Computed values

[PBEsol] InAl2P2As [I-4m2]: volume = 22.8 Å³ per atom
[PBEsol] Al5InN5As [Cm]: volume = 12.7 Å³ per atom
[PBEsol] Ru3Ir [Imm2]: volume = 13.5 Å³ per atom
[optPBE-vdW] HfIrNi2Ge2 [P4mm]: volume = 14.7 Å³ per atom
[r2SCAN] In5P2As2Sb [Cm]: volume = 28.6 Å³ per atom
[HSE06] α-TeO2 [P41212]: volume = 15.4 Å³ per atom; vs observed: volume 14.66 Å³/atom (diffraction)
[HSE06] CuAg3Bi2O6 [Pc]: volume = 14.8 Å³ per atom
[HSE06] CaSn2Te3 [P-3m1]: volume = 32.6 Å³ per atom
[rMS-RPBEl] iron monogermanide [Pm-3m]: volume = 11.7 Å³ per atom; vs observed: FeGe (P213): volume 12.89 Å³/atom (diffraction)
[r2SCAN] Ti4GeC2S [Amm2]: volume = 12.9 Å³ per atom
[CHGNet 0.3.0 (machine-learned potential)] RhPb2 [I4/mcm]: volume = 23.2 Å³ per atom; vs observed: volume 21.64 Å³/atom (diffraction)
[r2SCAN] NaTmS2 [R-3m]: volume = 22.1 Å³ per atom; vs observed: volume 21.88 Å³/atom (293 K, diffraction)
[r2SCAN+rVV10] Hf2ReS3Se2Te [Cm]: volume = 22.8 Å³ per atom
[PET-MAD-S 1.6 (machine-learned potential)] LaCN2F [Cmcm]: volume = 13.4 Å³ per atom
[HSE06] Ga6As5Sb [Cm]: volume = 24.1 Å³ per atom
[PBEsol] AgSbS [Pnma]: volume = 26.1 Å³ per atom
[PET-OMat-S (machine-learned potential)] Sr3Al2Ge2 [Immm]: volume = 28.7 Å³ per atom
[B3LYP] CdHg3STe3 [Amm2]: volume = 35.0 Å³ per atom
[HSE06] Ge5Si [P21]: volume = 20.2 Å³ per atom
[MACE-MPA-0+D3(BJ) (machine-learned potential)] ScSb5Se3Te6 [Cm]: volume = 29.6 Å³ per atom
[PET-OMat-S (machine-learned potential)] HfTaGa [Ima2]: volume = 18.3 Å³ per atom
[r2SCAN+D3(BJ)] Nb10SeO3 [Amm2]: volume = 16.0 Å³ per atom
[SOGGA] CsKI2O6 [Pm]: volume = 18.1 Å³ per atom
[PBEsol] AgPtCuAl5 [Cmcm]: volume = 15.0 Å³ per atom
[r2SCAN] Cu4MnTe3Se [Cm]: volume = 22.3 Å³ per atom
[PBEsol] SrMgCu2Ga2 [P-3m1]: volume = 19.1 Å³ per atom
[PET-OMat-S (machine-learned potential)] Ag4Si [P-42_1c]: volume = 17.8 Å³ per atom
[PBEsol] MoNiP [P-62m]: volume = 12.0 Å³ per atom; vs observed: volume 12.24 Å³/atom (diffraction)
[PBEsol] FrYS2 [R-3m]: volume = 28.7 Å³ per atom
[PBEsol] CdZn2STe2 [P3m1]: volume = 26.8 Å³ per atom
[PET-MAD-S 1.6 (machine-learned potential)] CsInBiH [P3m1]: volume = 33.2 Å³ per atom
[PBEsol] caesium selenite [P-3m1]: volume = 24.6 Å³ per atom